Calculated properties

Calculations on zincblende zinc telluride ((001)-plane biaxial strain: +1%, cell clamped out of plane) with PBE (remark: doubtful) yield a mean electronic relative permittivity of 9.187 and a long-wavelength refractive index (mean over directions) of 3.031. Experimentally, unstrained ZnTe (F-43m) has a refractive index of 2.79 (at 1000 nm, 298 K). Experimentally, unstrained ZnTe (cubic, F-43m) has an electronic permittivity of 7.3 (300 K).

With LDA, we obtain for GeSiS2Se2 (C2) a static dielectric constant of 10.1.

Calculations on NaFeO2 (C2/m) (+1.6% biaxial strain in the (100) plane) with PBE yield a magnetic moment of 0.00 μB/atom. Experiment gives unstrained NaFeO2 (R-3m) a saturation moment per atom of 1.25 μB (in a saturating field, pulsed-field magnetization to 25 T).

Calculations on magnesium fluoride (MgF$_{2}$) (Imma) (initial space group C2/m) with HSE06@PBE yield a computed smallest direct gap of 8.635 eV. Experiment gives MgF2 (P42/mnm) a band gap of 12.4 eV (reflectance).

Calculations on MnFe2Pd4Pt5 (Pmm2) (on the lattice of MnFe2Pd4Ni5) with TPSS yield a density of states within about 0.4 eV of the Fermi level of 0.833 states/eV per atom, a spin polarisation near the Fermi level of -22.99 % and a largest spin moment on one atom of 3.547 μB.

Calculations on Y$_{2}$Mg$_{3}$As$_{4}$ (P$\bar{4}$3m) with PBE yield a static dielectric constant of 12.0.

With PBEsol, we obtain for Zn$_{2}$SSe (P6$_{3}$mc) a volume of 20.8 Å³/atom.

With PET-OMAD-S (machine-learned potential), we obtain for Nb$_{2}$Ta$_{2}$Si$_{3}$Ge (Pm) a volume of 15.9 Å³/atom.

With PET-MAD-S 1.6 (machine-learned potential), we obtain for InAgAsCl (P3m1) (+1% equibiaxial strain in (0001)) a lowest optical phonon at the zone centre (negative if imaginary) of 24.43 cm⁻¹.

With PBEsol, we obtain for Ga$_{2}$NAs (P3m1) (+1.2% equibiaxial strain in (0001)) a volume of 16.9 Å³/atom.

Calculations on Zn$_{4}$MgO$_{5}$ (R3m) (external pressure of 5 GPa) with PBE yield a hole mass (harmonic mean over directions) of 0.545 m_e.

With AM05, we obtain for α-quartz silica (P3$_{2}$21) (-2% strain applied along the [0001] axis) an energy relative to the unstrained cell of 1.695 meV/atom and a uniaxial stress, positive in tension of -2.241 GPa.

Calculations on a sheet of SnS2 (+0.75% biaxial strain in its plane) with HSE06@PBE yield an electron affinity of 4.92 eV.

With WC, we obtain for RuPt (P4/mmm) (-1.6% biaxial strain in the (001) plane) a density of states within about 0.2 eV of the Fermi level of 1.349 states/eV per atom, a mean Fermi velocity of 4.823 10⁵ m/s and a mean in-plane stress, positive in tension of -7.700 GPa.

With PBEsol, we obtain for Zr$_{3}$Hf$_{2}$N$_{5}$ (C2/m) (+2.4% equibiaxial strain in (010)) a longest distance from Hf to its first shell of neighbours of 2.297 Å and a strain normal to the (010) plane of -1.671 %.

With SevenNet-l3i5 (machine-learned potential), we obtain for Bi2TiAlO6 (P4/mmm) a bulk modulus of 182 GPa.